{"compound": "Ni2SiGe", "space_group": "Pmc21", "method": "DFT (PBEsol)", "formation energy [eV/atom]": -0.5}
{"compound": "Li9Bi2Sb", "space_group": "Immm", "system": "(001) surface, 21.0 Å film", "method": "BLYP", "calculated smallest direct gap [eV]": 0.771}
{"compound": "SnNiCuAg", "space_group": "F-43m", "system": "(110) facet, film 6.7 angstroms in thickness", "method": "PET-OMat-S (machine-learned potential)", "surface energy [J/m2]": 0.9}
{"compound": "Sb2Se2Te", "space_group": "R3m", "method": "MACE-MPA-0+D3(BJ) (machine-learned potential)", "formation energy [eV/atom]": -0.3}
{"compound": "YGdGe2", "space_group": "Amm2", "system": "(010) facet, film 4.3 angstroms in thickness", "method": "r2SCAN meta-GGA", "magnetic moment [μB/atom]": 2.1}
{"compound": "GeP3", "space_group": "R-3m", "system": "(10-11) facet, film 15.4 angstroms in thickness", "method": "PET-MAD-S 1.6 (machine-learned potential)", "surface energy [J/m2]": 0.5}
{"compound": "ThOSe", "space_group": "P4/nmm", "observed": "band gap = 1.65 eV (single crystal, single-crystal optical absorption)", "method": "DFT (PBEsol)", "calculated band gap [eV]": 0.6}
{"compound": "NiAs-type SnCu", "space_group": "P63/mmc", "system": "(10-10) surface, 3.6 Å film", "method": "DFT-LDA", "remark": "doubtful: it includes the strain energy of another functional's geometry", "surface energy [J/m2]": 0.9}